First-principles data

Rb3BiAs6Se12 in P-3, No. 147, fixed K3BiAs6Se12 cell by DFT-HSE06 → computed minimum direct band gap 2.337 eV, hole conductivity effective mass (directional harmonic mean) 1.772 m0
TaZrTi2O8 in P422, No. 89 by vdW-DF-C09 → total magnetic moment per atom 0.08 μ_B/atom
monoclinic benzene (C6H6) in P2_1/c, No. 14, +1.5% (001) biaxial strain by SCC-DFTB+LJ (tight binding) → computed minimum direct band gap 5.310 eV
FeCo2Sn in P4/mmm by rMS-RPBEl → total magnetic moment per atom 1.41 μ_B/atom [measured: FeCo2Sn (Fm-3m): saturation moment per atom = 1.295 μB (film, 5 K, magnetometry)]
Mg4RhPd2Ag in R-3m, No. 166, +3% (11-20) biaxial strain by HSE03 → electronic density of states near the Fermi level (within about 0.2 eV) 0.373 states/eV per atom
Ag3TeO3F3 in R3 by DFT-r2SCAN → volume per atom 14.2 Å^3/atom
MnCu2Zn in P4/mmm, No. 123, -1.5% (001) biaxial strain by DFT-HSE06 → electronic density of states near the Fermi level (within about 0.4 eV) 0.283 states/eV per atom, largest on-site spin moment 4.161 Bohr magnetons
Hf2RhZn3 in P4mm, No. 99 by DFT-r2SCAN → formation enthalpy -0.35 eV/atom
CdSnP2 chalcopyrite by DFT-r2SCAN → electron effective mass 0.07 m0 [measured: electron mass = 0.036 m_e (chalcopyrite, 300 K)]
BaFeSeO6 in P312, No. 149, fixed BaFeTeO6 cell by M08-SO → total magnetic moment per atom 0.22 μ_B/atom
Sc4InAl2N7 in R-3m, No. 166, P = 4.5 GPa by DFT-HSE06 → computed minimum direct band gap 2.752 eV
Cl in Cmce, No. 64, P = 3 GPa by HSE06+D3 → lowest q = 0 optical phonon frequency ν_opt (minus sign if imaginary) 51.78 cm⁻¹
V2Ru in P-3m1 by SOGGA11 → volume per atom 13.8 Å^3/atom
stannite-type Cu2ZnSiTe4, +1.5% (110) biaxial strain by DFT-r2SCAN → volume per atom 27.1 Å^3/atom
CO2 in P42/mnm, at 1 GPa by rVV10 (remark: doubtful: two programs disagree under rVV10) → hole conductivity effective mass (directional harmonic mean) 2.652 m0
Ga5N3As2 in R3m, No. 160 by PET-OMAD-S (machine-learned potential) → volume per atom 15.3 Å^3/atom
TiNiB in P-3m1, No. 164 by DFT-r2SCAN → computed band gap Eg 0.00 eV
ZnIn2Se4 in R3m by SevenNet-0+D3(BJ) (machine-learned potential) → lowest q = 0 optical phonon frequency ν_opt (minus sign if imaginary) 15.87 cm⁻¹
CdPb4S5 in I4/mmm by MACE-MPA-0 (machine-learned potential) → volume per atom 26.3 Å^3/atom
Ag2CuSn2 in I4mm, No. 107 by DFT-HSE06 → volume per atom 20.2 Å^3/atom
Sn2HfS4Se2 in C2/m, No. 12 by HSE06+D3(BJ) → electron effective mass 0.83 m0
La2PtNi3 in R-3m, No. 166 by DFT-HSE06 → computed band gap Eg 0.00 eV
ScBiO4 in Cmmm, No. 65, +0.5% (010) biaxial strain by DFT (LDA) → elastic strain energy 0.926 meV atom⁻¹, average in-plane normal stress (+ tensile, − compressive) 2.345 GPa
Pd9Ni2Te in P4/mmm, No. 123 by DFT-r2SCAN → total magnetic moment per atom 0.31 μ_B/atom